DFT results

| Compound | Space group | Method | Transverse sound velocity v_t of the polycrystalline aggregate [km/s] | Debye temperature (elastic) [K] | experiment |
|---|---|---|---|---|---|
| LaNiC2 | Amm2, orthorhombic | GGA-PBEsol | 3.506 | 487.5 | Debye temperature 445 K (orthorhombic Amm2, calorimetric, low-temperature specific heat) |
| In4NP2As | Pmm2 | HSE | 2.598 | 302.2 | - |
| Be2Cd2SeTe3 | Fmm2, orthorhombic | GGA-PBEsol | 2.038 | 228.6 | - |
| KTlS5 | Cm, monoclinic | LDA | 1.632 | 187.6 | - |
| CsLiTeBrCl5 | P1, triclinic | GGA-PBEsol | 1.211 | 126.1 | - |
| Tl2Pb2S3 | C2/m, monoclinic | rVV10 | 1.358 | 146.3 | - |
| PbGe5SiC | Pmm2 | PET-OMAD-S (machine-learned potential) | 2.482 | 299.0 | - |
| Ti2PdAl3 | R-3m, rhombohedral | GGA-PBEsol | 4.119 | 544.4 | - |